First-principles data

Re3PS3 in R-3 | DFT-r2SCAN | incompressibility: 58 GPa
AgHgAsTe3 in Cc | DFT-HSE06 | theoretical energy band gap: 1.10 eV
ZnOs2O6 in P4_2/mnm, ISPIN = 1 | DFT-r2SCAN | mean atomic volume: 10.7 Å³/atom
La3AgNiO6 in R-3c | DFT-r2SCAN | ρ: 7.41 g cm⁻³ | formation energy ΔEcp relative to the most competing phases: 87 meV per atom | cohesive energy Ec: 6.02 eV per atom
KAlH4 in Pnma | DFT-r2SCAN | electronic dielectric permittivity εel (r2SCAN meta-GGA): 2.59
Li2CoF6 in P42/mnm | r2SCAN+U | E_form: -2.45 eV per atom
W2CCl2 in R-3m | DFT-HSE06 | theoretical min. direct gap: 1.12 eV
LiAlAsCl7 in P6_3mc | r2SCAN+D4 | magnetic moment: 0.00 μB/atom
Li2ReO3 in R-3c | DFT-r2SCAN | mean atomic volume: 8.8 Å³/atom [measured: Li2ReO3 (R3c): volume 8.79 Å³/atom (diffraction)]
Rh2HfGa in Fm-3m | DFT-r2SCAN | E_form: -0.94 eV per atom
KPt2O4 in I4_1/a | DFT-r2SCAN | E_form: -0.83 eV per atom
NaLi2BeAlS4 in P2_1 | DFT-r2SCAN | electronic dielectric permittivity εel (r2SCAN meta-GGA): 3.61